Co2PtNiSi4 (Pm), -1.2% uniaxial strain along [010] by PBEsol => volume per atom 12.4 Å^3/atom
InTe, atomically thin sheet, lattice parameters set to InSe values by PBE+D3(BJ) => ionization potential (IP) 4.78 eV
K4AlTaCl12 (R-3m, #166), ε_biax = +0.8% in the (10-10) plane by AM05 => harmonic average of the effective mass of holes over crystal directions 2.091 mₑ
Hf2Ta3WC6 (Cm, #8) by PBE => volume per atom 11.5 Å^3/atom
CoV2P4O14 (P-1, #2) by r2SCAN => largest atomic spin magnetic moment 2.740 Bohr magnetons
In3AlSb4 (R3m), +1.5% biaxial strain in the (0001) plane by PET-OMat-S (machine-learned potential) => volume per atom 35.6 Å^3/atom
AuLiSe (P4/mmm) by PBEsol (remark: without LO-TO splitting) => maximum zone-center phonon frequency (no LO-TO splitting) 303 cm^-1
cubic Cs2AgInCl6, ε_biax = +4.5% in the (001) plane by PBE => effective mass of electrons 0.39 mₑ
Bi5SbSe9, atomically thin sheet by PBEsol => harmonic average of the effective mass of holes over crystal directions 0.732 mₑ
ordered SnS0.5Se0.5, atomically thin sheet by PBE0@PBE => computed band gap 1.89 eV
zinc-blende SnC, +1.6% strain along [110], no Poisson relaxation by HSE06@PBE => computed minimum vertical band gap 1.396 eV
CoPd (Imma, #74) by MEAM (force field) => volume per atom 13.0 Å^3/atom
CSi3 (P-4m2, #115) by PBEsol => lowest zone-center optical phonon frequency (negative if imaginary) 174.3 cm^-1
YAlN2 (P3m1) by PBEsol => Debye temperature from elastic constants 439.6 K
ordered Ga0.2Al0.8P (Cm, #8), ε_biax = -1% in the (001) plane by PBEsol => largest Al–ligand distance in the first coordination shell 2.365 Å, strain perpendicular to the (001) plane 0.842 %
LaAlGe (I41md), -0.75% uniaxial strain along [110] by PBE (remark: doubtful) => mean density of states in a window of roughly ±0.2 eV centred on E_F 0.226 states/eV per atom
fcc Co by r2SCAN => volume per atom 10.8 Å^3/atom; vs measured: volume 11.17 Å³/atom (diffraction)
ordered WHfS2.5Se1.5 (P3m1, #156), lattice parameters set to W2Mo2S5Se3 values by PW91 => mean density of states in a window of roughly ±0.4 eV centred on E_F 0.374 states/eV per atom
Rh3Pb2S2 (R-3m, #166) by r2SCAN => mean density of states in a window of roughly ±0.2 eV centred on E_F 0.507 states/eV per atom, melting temperature T_m 1149 K
TiPt2Se6 (P-3m1, #164), uniaxial [1-100] strain of -1.2% by PBE+D3(BJ) => volume per atom 20.4 Å^3/atom
MoRe (Pm-3m, #221) by PBE (remark: doubtful; without LO-TO splitting) => maximum zone-center phonon frequency (no LO-TO splitting) 65 cm^-1
ordered Hf0.125Ti0.875Si (Pm, #6) by rev-vdW-DF2 => mean density of states in a window of roughly ±0.4 eV centred on E_F 0.398 states/eV per atom
C15 ZrZn2 (Fd-3m) by r2SCAN => volume per atom 16.5 Å^3/atom; vs measured: volume 16.86 Å³/atom (diffraction)
high quartz (SiO2), ε_biax = -1% in the (0001) plane by PBEsol => energy difference ΔE with respect to the unstrained lattice 1.360 meV atom⁻¹, direction-averaged in-plane stress σ_ip (positive for tension) -1.399 GPa